B2NAs, ultrathin sheet
functional: HSE06 hybrid DFT
ionization energy: 5.76 eV

Ta2PtS4Se2 [C2/m, monoclinic], at 3 GPa
functional: r2SCAN+D3(BJ)
density of states within about 0.2 eV of the Fermi level: 0.142 states/eV per atom

ScICl [P1], -1.5% biaxial strain in the (001) plane
functional: r2SCAN+D3(BJ)
calculated band gap: 0.00 eV

ScIrFeB2 [I-4m2]
functional: r2SCAN+SOC
net magnetic moment: 0.46 μB/atom

InAgTeS [I2_12_12_1, orthorhombic], +1% strain applied along the [100] axis
functional: DFT (PBEsol)
energy relative to the unstrained cell: 0.192 meV/atom
uniaxial stress, positive in tension: 0.231 GPa

Ag2ZnSiS4 [Pc], +0.5% uniaxial strain along [001]
functional: HSE06 hybrid DFT
mean electron effective mass: 0.23 m_e

As4S3Te3 [Cm, monoclinic], keeping the Sb4S3Te3 lattice
functional: rev-vdW-DF2
remark: doubtful: the gap is so narrow that the bands may be inverted
hole mass (harmonic mean over directions): 0.703 m_e

antimony(III) fluoride (SbF3) [Ama2, orthorhombic]
functional: DD-RSH-CAM
calculated band gap: 7.25 eV
expt.: optical gap = 4.3 eV (UV-vis-NIR absorption edge)

W5Sb4 [I4/m]
functional: DFT (PBEsol)
calculated band gap: 0.00 eV

CuPd2Ge [Fm-3m, cubic]
functional: AM05
density of states within about 0.2 eV of the Fermi level: 0.475 states/eV per atom
mean Fermi velocity: 7.120 10⁵ m/s

SnSeS [P-3m1]
functional: HSE06+D3(BJ)
calculated smallest direct gap: 1.803 eV

Ni2Co2Fe3Mn3 [P4mm, tetragonal]
functional: PBEsol+DMFT
largest lasting moment of a d shell in the paramagnet: 1.704 μB
largest instantaneous moment of a d shell: 2.509 μB
mass enhancement of the quasiparticles: 2.639

LuSbO4 [I41/amd]
functional: HSE06 hybrid DFT
density: 6.988 g/cm³
lattice constant a: 7.152 Å
lattice constant c: 6.703 Å

rock-salt GaTe [Fm-3m], at 4 GPa
functional: MACE-MPA-0 (machine-learned potential)
volume: 24.3 Å³/atom
expt.: GaTe (C2/m) at ambient pressure: volume = 29.94 Å³/atom (diffraction)

Ni4Ti3 [I4/mmm, tetragonal]
functional: rMS-RPBEl
density of states within about 0.2 eV of the Fermi level: 1.028 states/eV per atom

NbMnFe [Imma]
functional: PET-OMat-S (machine-learned potential)
volume: 13.1 Å³/atom